Computed values

LiNbN2 (P2_1/m)
functional: r2SCANh
computed E_g: 2.1 eV

Na6BiH2Cl (Pmn21)
functional: hybrid DFT (HSE06)
computed E_g: 1.9 eV

RbNiBr3 (rubidium nickel tribromide) (P6_3/mmc)
functional: r2SCAN+rVV10
computed E_g: 1.9 eV

Lu3TaO7 (C222_1)
functional: r2SCANh
computed E_g: 4.8 eV

Ca(HSO4)2·H2O (C2)
functional: r2SCAN+rVV10
computed E_g: 6.6 eV

RaBaTh2O6 (Fm-3m)
functional: hybrid DFT (HSE06)
computed E_g: 4.5 eV

LiMg2AlS4 (Pmn2_1)
functional: hybrid DFT (HSE06)
computed E_g: 5.0 eV

Na2MgSnS4 (P2/m)
functional: r2SCAN+rVV10
computed E_g: 1.1 eV

K3HgCd2Sb3 (P-62m)
functional: HSEsol
computed E_g: 0.3 eV

Zn2P2S6 (zinc phosphorus trisulfide) (P-1)
functional: hybrid DFT (HSE06)
computed E_g: 3.8 eV
experimental value: Zn2P2S6 (C2/m): band gap 3.4 eV

NaSnN (P63mc)
functional: hybrid DFT (HSE06)
computed E_g: 1.7 eV

ordered Cs0.8Rb0.2Br (R-3m)
functional: DD-r2SCANH with spin-orbit coupling
computed E_g: 7.2 eV

LiMgRu4Si2 (P4/mmm)
functional: DFT (r2SCAN)
computed E_g: 0.0 eV

1T-lithium vanadium disulfide
functional: DFT-PBE
computed E_g: 0.0 eV

Re3Se2Br5 (R3)
functional: r2SCAN+rVV10
computed E_g: 2.0 eV

CuNiS6 (P2/m)
functional: r2SCAN+rVV10
computed E_g: 0.0 eV

Lu2O2Se (P-3m1)
functional: hybrid DFT (HSE06)
computed E_g: 3.1 eV

RbAgCuF6 (C2/c)
functional: DFT (r2SCAN)
computed E_g: 1.0 eV

K2BeF4 (potassium tetrafluoroberyllate) (Fddd)
functional: DFT (r2SCAN)
computed E_g: 7.5 eV

K3Nb3O6(BO3)2 (P31m)
functional: hybrid DFT (HSE06)
computed E_g: 3.9 eV

matlockite-type barium hydride chloride
functional: hybrid DFT (HSE06)
computed E_g: 4.5 eV

BaCdSb2 (Imm2)
functional: hybrid DFT (HSE06)
computed E_g: 0.4 eV

La3EuSb2Te3 (P63/mcm)
functional: DFT-PBE
computed E_g: 0.0 eV

PtBS (P2_1/c)
functional: DFT (r2SCAN)
computed E_g: 0.4 eV